Computed values

In₄NPAs₂ (Pmm2) by revTPSS (remark: doubtful: it includes the strain energy of another functional's geometry) → formation energy 0.0 eV/atom
Hg₂Zn₂SeTe₃ (P4̄m2) by DFT-r2SCAN → a-axis length 4.395 Å, c-axis lattice parameter 12.53 Å
intermetallic MgIn₂Ga₂ (P4/mbm), (100) surface, 3.6 Å thick by DFT-HSE06 → N(E) within ~0.2 eV of E_F 0.267 states/eV per atom
In₂PAs (Pca2₁), (100) surface, 3.6 Å thick by GAM → E_vac − E_CBM 3.5 eV
rubidium lithium fluoride RbLi₂F₃ (Immm) by DFT-PBEsol → atomic volume 12 Å3/atom
intermetallic YRuGa₃ (Pm3̄m), Al atom occupying a Ga lattice site (14-fold site), sublattice concentration 1/18 by r²SCAN+rVV10 → energy of substitution 0.3 eV
CdHgSTe (I2₁2₁2₁), Ga atom occupying a Hg lattice site, sublattice concentration 1/8 by DFT-HSE06 → theoretical largest E_g near the Fermi energy 0.581 eV, theoretical electronic gap between occupied and empty levels 0.000 eV
intermetallic PtPdCu₂, (110) surface slab, around 8 angstroms thick, outermost copper swapped out for silver by DFT (LDA) → N(E) within ~0.2 eV of E_F 1.039 states/eV per atom
hafnium germanide Hf₃Ge₂ (P4/mbm), Pd atom occupying a Ge lattice site, sublattice concentration 1/12 by vdW-DF2 → N(E) within ~0.4 eV of E_F 0.733 states/eV per atom
ThFe4P12 (Im-3), neutral P vacancy, 34-atom cell, from the pure elements by DFT-r2SCAN → E_f 3.8 eV
intermetallic Nb₅Ru (P4/mmm) by DFT-r2SCAN → N(E) within ~0.4 eV of E_F 0.798 states/eV per atom
Zr₈Pd₅Pt₃Sn₂Ge₂Si₄ (Cm) by DFT-PBEsol → atomic volume 19 Å3/atom
cesium tantalum bromide Cs₂TaBr₆ (P3̄m1), (0001) surface, 18.8 Å thick by DFT-r2SCAN → electron work function 3.4 eV
NaO2Br (P21/c), neutral O interstitial, 32-atom cell, from the pure elements by DFT-PBEsol → E_f -0.4 eV
titanium platinum sulfide TiPt₃S₈ (P3̄m1), Sb atom occupying a Pt lattice site (site 1 of 2), sublattice concentration 1/12 by r²SCAN+D3(BJ) → energy of substitution 1.0 eV
intermetallic Mg₃ZnIn (C2/m), (100) surface, 10.0 Å thick by DFT (LDA) → N(E) within ~0.2 eV of E_F 0.379 states/eV per atom
Hf3TiIn (Cmcm), Ta substituting for Hf (site 2 of 3), 16.7% Ta by DFT (LDA) → N(E) within ~0.4 eV of E_F 1.023 states/eV per atom
Na₅CuO₂Te (P4/mmm), Sb atom occupying a Te lattice site, sublattice concentration 1/4 by r²SCAN+D3(BJ) → total magnetization of the cell 1 μB, highest spin magnetic moment among all atomic sites 0.438 μB
HgZn4STe4 (Cm), neutral Zn vacancy (next to 1 S), 30-atom cell by DFT-PBEsol → theoretical largest E_g near the Fermi energy 0.675 eV, theoretical electronic gap between occupied and empty levels 0.000 eV
intermetallic Ti₃Co₂Cu₃ (P6̄2m) by EAM (force field) → bulk elastic modulus 100 GPa
Nb6PtGe (Pm-3), neutral Nb-on-Pt antisite, 32-atom cell by DFT-r2SCAN → N(E) within ~0.4 eV of E_F 1.010 states/eV per atom
hafnium tantalum vanadium carbide HfTa₂V₃C₆ (P4mm), neutral vacant vanadium site (site 1 of 3), 48-atom cell, μ_i = μ_i(pure element) by DFT-PBEsol → E_f 4.4 eV
HfTaSe₂Te₂ (P1̄), neutral Se-on-Te antisite defect (next to 1 Hf and 2 Ta), periodic cell with 24 atoms by optPBE-vdW → N(E) within ~0.4 eV of E_F 0.475 states/eV per atom
yttrium tantalum iridium antimonide YTaIr₂Sb₂ (Pmn2₁) by DFT-HSE06 → theoretical VBM–CBM gap 1.5 eV
aluminum boride AlB₂ (P6/mmm), Pt atom occupying an Al lattice site, sublattice concentration 1/24 by GAM → N(E) within ~0.4 eV of E_F 0.131 states/eV per atom
strontium silver telluride SrAg₂Te₂ (C2/c), (001) surface, 13.5 Å thick by HISS → E_vac − E_VBM 5.2 eV
magnesium hafnium oxide Mg₂HfO₄ (C2/m), (100) surface, 21.1 Å thick by DFT-r2SCAN → surface energy σ 0.8 J m-2
La₂GeI₂ (R3̄m), 2D sheet, 1-layer-thick film by r²SCAN+D3(BJ) → E_vac − E_VBM 5.1 eV
TiO2-II (Pbcn), (110) surface, 7.0 Å film by DFT-r2SCAN → E_vac − E_VBM 7.8 eV; vs experimental value: TiO2 (P42/mnm): ionisation energy 8.2 eV ((110) face)
YTlSSe (P6₃mc), Te atom occupying a Se lattice site, sublattice concentration 1/8 by DFT-r2SCAN → a-axis length 4.101 Å, c-axis lattice parameter 15.40 Å, ⟨d⟩ from the doped site to its 6 NNs 3.184 Å, relative change in mean atomic volume 1.346 %
TiSiO₄, (010) surface slab, ~9 Å thick, indexed on the ordered crystal's axes, outermost O replaced by Se by DFT-PBEsol → nearest-neighbor distance averaged over all atoms 1.839 Å, vertical distance between the top and bottom atoms 10.02 Å, nearest-neighbour distance from a substitution site to the rest of the slab 2.257 Å
lead tin selenide Pb₃SnSe₄ (P4/mmm), (110) surface, 6.1 Å thick by DFT-HSE06 → surface energy σ 0.1 J m-2